optB88-vdW run on Au1 Cu1 Sn8 [C222] finished: mean atomic volume = 27.2 Å³ per atom
PET-OMat-S (machine-learned potential) run on Ca1 Rh2 [Fd-3m], pressurized to 10 GPa finished: mean atomic volume = 16.8 Å³ per atom
PET-OMat-S (machine-learned potential) run on Al3GaTe4 [I422], at 3 GPa finished: mean atomic volume = 25.9 Å³ per atom
r²SCAN run on scheelite-type AgTcO4 [I4_1/a], pressurized to 3 GPa finished: mean atomic volume = 12.9 Å³ per atom; vs lab value: AgTcO4 (I41/a) at ambient pressure: volume = 13.84 Å³/atom (100 K, diffraction)
GGA-PBE run on Si6 Ta1 Ti1 V1 [P2] finished: mean atomic volume = 13.9 Å³ per atom
GGA-PBEsol run on ordered Ba0.5Sr0.5Zr0.5Ti0.5O3 [Pmm2], uniaxial strain ∥ [001]: +1.5% finished: mean atomic volume = 13.5 Å³ per atom
PET-MAD-S 1.6+D3(BJ) (machine-learned potential) run on Al2 N1 P1 [P3m1] finished: mean atomic volume = 14.7 Å³ per atom
GGA-PBE run on ordered W0.5Mo0.5GeSi [Amm2], -0.5% (001) biaxial strain finished: mean atomic volume = 14.4 Å³ per atom
GGA-PBE run on cubic TaC, uniaxial strain ∥ [111]: +2% finished: mean atomic volume = 11.3 Å³ per atom; vs lab value: unstrained TaC (Fm-3m): volume = 11.04 Å³/atom (diffraction)
PET-OMAD-S+D3(BJ) (machine-learned potential) run on ordered NaBr0.75Cl0.25 [Pm-3m], pressurized to 1 GPa finished: mean atomic volume = 22.9 Å³ per atom
Stillinger-Weber (force field) run on ordered ZnS0.5Se0.5 [P3m1], +1% (0001) biaxial strain finished: mean atomic volume = 21.7 Å³ per atom
GGA-PBEsol run on CuPt-ordered InP0.5As0.5 [R3m] finished: mean atomic volume = 26.8 Å³ per atom
r²SCAN run on Co3 Ge2 Si1 Ti3 [P-6], +2% (0001) biaxial strain finished: mean atomic volume = 13.5 Å³ per atom
optB88-vdW run on Pb1 S4 Si1 Zn1 [R3m], pressurized to 3 GPa finished: mean atomic volume = 21.7 Å³ per atom
GGA-PBEsol run on CsCl-type RuSi [Pm-3m] finished: mean atomic volume = 12.4 Å³ per atom
GGA-PBEsol run on C1 Cu2 [Pnnm] finished: mean atomic volume = 10.5 Å³ per atom
r²SCAN+rVV10 run on La2Ni2Ga3Al [Amm2], -1.5% biaxial strain in the (010) plane finished: mean atomic volume = 19.3 Å³ per atom
PET-OMAD-S (machine-learned potential) run on trigonal Te, +1.5% (10-10) biaxial strain finished: mean atomic volume = 32.1 Å³ per atom; vs lab value: unstrained Te (P3121): volume = 33.94 Å³/atom (diffraction)
r²SCAN run on Cd5S2Se2Te [I-4m2] finished: mean atomic volume = 28.6 Å³ per atom
GGA-PBEsol run on CuZr [Cm] finished: mean atomic volume = 16.9 Å³ per atom
r²SCAN run on Ba1 Cl1 P1 [Cc], -2% (001) biaxial strain finished: mean atomic volume = 30.5 Å³ per atom
GGA-PBEsol run on ordered Ge0.25Si0.75 [P-4m2], +2% (100) biaxial strain finished: mean atomic volume = 21.2 Å³ per atom
GGA-PBE run on zinc-blende GaSb [F-43m], uniaxial strain ∥ [001]: +1% finished: mean atomic volume = 30.1 Å³ per atom
GGA-PBEsol run on zinc-blende AlP [F-43m], at 1.5 GPa finished: mean atomic volume = 20.1 Å³ per atom
GGA-PBE run on GeSi2N4 [P21/m], -0.8% biaxial strain in the (001) plane finished: mean atomic volume = 11.2 Å³ per atom
r²SCAN run on ordered Zn0.5Hg0.5Se0.5Te0.5 [R3m] finished: mean atomic volume = 28.9 Å³ per atom
GGA-PBE run on ordered Hf0.75Ti0.25N [Pmm2], uniaxial strain ∥ [001]: -2.25% finished: mean atomic volume = 11.1 Å³ per atom
r²SCAN run on C1 Nb1 Si1 W1 [Pmm2] finished: mean atomic volume = 13.7 Å³ per atom
MACE-MPA-0+D3(BJ) (machine-learned potential) run on Cd8S4Se3Te [Pm], -1% uniaxial strain along [001] finished: mean atomic volume = 27.6 Å³ per atom
MACE-MPA-0 (machine-learned potential) run on Ba2 O6 Sc1 Ta1 [Pmm2] finished: mean atomic volume = 14.5 Å³ per atom
PET-OMat-S+D3(BJ) (machine-learned potential) run on ordered Hf0.75Zr0.25S2 [C2/m], +1.5% (100) biaxial strain finished: mean atomic volume = 22.1 Å³ per atom
MACE-MPA-0 (machine-learned potential) run on Hf1 Mo1 N2 [P-3m1] finished: mean atomic volume = 11.3 Å³ per atom